When zircon VScO4 ([001] axis strained uniaxially by -3.6%) is calculated with PET-MAD-S 1.6 (machine-learned potential), the cell volume per atom is 11.6 Å³ per atom. As measured, unstrained VScO4 (I41/amd) has a volume of 11.72 Å³/atom (diffraction).
When Au2Pd9Mo [I4/mmm] is calculated with DFT (PBEsol), the cell volume per atom is 14.9 Å³ per atom.
When C10H8Br2Cl2N2Pt [P-1] (at p = 2 GPa) is calculated with HSE06+D3(BJ), the cell volume per atom is 11.5 Å³ per atom. Measurements on C10H8Br2Cl2N2Pt (P-1) at ambient pressure find a volume of 13.07 Å³/atom (150 K, diffraction).
We ran r2SCAN meta-GGA on CuTcF6 [R-3] and found that its cell volume per atom is 12.1 Å³ per atom.
We ran DFT (PBEsol) on Sr2CoGe [R3m] (-1% uniaxial strain along [0001]) and found that its cell volume per atom is 29.7 Å³ per atom.
When NiRhAl2 [Fm-3m] is calculated with DFT-LDA, the cell volume per atom is 12.2 Å³ per atom.
When SnVO2 [R-3m] is calculated with DFT-LDA, the cell volume per atom is 13.1 Å³ per atom.
We ran PET-MAD-S 1.6 (machine-learned potential) on Nb13CuO33 [C2/m] (+1.5% equibiaxial strain in (100)) and found that its cell volume per atom is 14.4 Å³ per atom. Experiment gives unstrained Nb13CuO33 (C2/m) a volume of 14.04 Å³/atom (294 K, diffraction).
When In2ScYN4 [R3m] is calculated with r2SCAN meta-GGA, the cell volume per atom is 12.9 Å³ per atom.
When β-V2O5 [P2_1/m] (+2% equibiaxial strain in (001)) is calculated with r²SCAN+D3(BJ), the cell volume per atom is 11.4 Å³ per atom. When unstrained V2O5 (Pmmn) is measured, the volume is 12.65 Å³/atom (diffraction).
When B2 TiRu [Pm-3m] (+0.75% uniaxial strain along [111]) is calculated with SCAN, the cell volume per atom is 14.2 Å³ per atom. Experiment gives unstrained TiRu (Pm-3m) a volume of 14.42 Å³/atom (diffraction).
When GaZn2LiO4 [I-42m] is calculated with DFT (PBEsol), the cell volume per atom is 11.3 Å³ per atom.
We ran PET-OMat-S (machine-learned potential) on Ti3W2C5 [R-3m] and found that its cell volume per atom is 10.3 Å³ per atom.
We ran MACE-MPA-0 (machine-learned potential) on AlB2 [P6/mmm] and found that its cell volume per atom is 8.4 Å³ per atom.
When 4H-Ag [P6_3/mmc] ([11-20] axis strained uniaxially by +2%) is calculated with MACE-MPA-0 (machine-learned potential), the cell volume per atom is 18.1 Å³ per atom. As measured, unstrained Ag (P63/mmc) has a volume of 18.04 Å³/atom (diffraction).
We ran DFT (PBEsol) on Pd2SmLiP2 [P-3m1] and found that its cell volume per atom is 16.0 Å³ per atom.
We ran DFT (PBEsol) on Ni7Pt2Mn2 [C2/m] and found that its cell volume per atom is 11.7 Å³ per atom.
When InAgSe2 [R-3m] is calculated with PET-OMAD-S (machine-learned potential), the cell volume per atom is 21.7 Å³ per atom. Measurements on InAgSe2 (I-42d) find a volume of 27.00 Å³/atom (diffraction).
When NbTiCrN3 [I4mm] is calculated with DFT-LDA (remark: not the ground state), the cell volume per atom is 9.3 Å³ per atom.
We ran PET-MAD-S 1.6 (machine-learned potential) on Ni8Y2SiGe [Immm] (+2% equibiaxial strain in (001)) and found that its cell volume per atom is 13.8 Å³ per atom.
We ran EAM (force field) on Zr6Co4AgAu [I4/mmm] (+0.5% uniaxial strain along [001]) and found that its cell volume per atom is 17.7 Å³ per atom.
When NiSbO2 [C222_1] (ferromagnetic) is calculated with DFT (PBEsol), the cell volume per atom is 13.3 Å³ per atom.
We ran DFT (PBEsol) on BaAg2GeSSe3 [Cm] and found that its cell volume per atom is 25.1 Å³ per atom.
When Ge5Te6 [R-3m] (+2% equibiaxial strain in (0001)) is calculated with r²SCAN+rVV10, the cell volume per atom is 27.4 Å³ per atom.